Computed values

When AlGa2Sb3 (space group I-4m2) is calculated with HSE06@PBE, the calculated E_gap is 1.0 eV.

We ran DFT (PBEsol) on GaSrLiP2 (space group I-4m2) and found that its calculated E_gap is 0.7 eV.

We ran DFT (PBEsol) on IrAl5 (space group R-3c) (-1.6% biaxial strain in the (0001) plane) and found that its calculated E_gap is 0.0 eV.

We ran rev-vdW-DF2 on Hf4S5Te3 (space group Pm) (-1.5% uniaxial strain along [010]) and found that its calculated E_gap is 0.0 eV.

We ran HSE06@PBE on ordered Mg0.375Zn0.625S0.5Se0.5 (space group Pm) and found that its calculated E_gap is 2.9 eV.

When Ga5BAs6 (space group P3m1) (+3% biaxial strain in the (10-10) plane) is calculated with optB86b-vdW, the calculated E_gap is 0.0 eV.

We ran TPSS on In2RhMn (space group Fm-3m) (at 3 GPa) and found that its calculated E_gap is 0.0 eV.

We ran HSE06@PBE on tetragonal BiOCl (space group P4/nmm) and found that its calculated E_gap is 3.6 eV. In experiments on it, the band gap is 3.46 eV (matlockite (PbFCl type), single crystal, indirect).

When potassium tantalate (KTaO3) (space group Cmcm) is calculated with DFT (r2SCAN), the calculated E_gap is 4.7 eV. Experiment gives KTaO3 (Pm-3m) a band gap of 3.6 eV (powder, diffuse reflectance absorption spectroscopy).

When antimony pentoxide (Sb2O5) (space group P21/c) (-0.8% biaxial strain in the (100) plane) is calculated with DFT (r2SCAN) (remark: doubtful), the calculated E_gap is 1.1 eV. Measurements on Sb2O5 (phase not stated) find a band gap of 3.0 eV (anodic passive film on the metal).

We ran DFT (PBEsol) on palladium disulfide (PdS2) (space group P-3m1) and found that its calculated E_gap is 0.0 eV. Experimentally, PdS2 (Pbca) has a band gap of 0.7 eV.

When ordered Ba0.5Sr0.5WO4 (space group I-4) is calculated with HSE06@PBE, the calculated E_gap is 6.3 eV.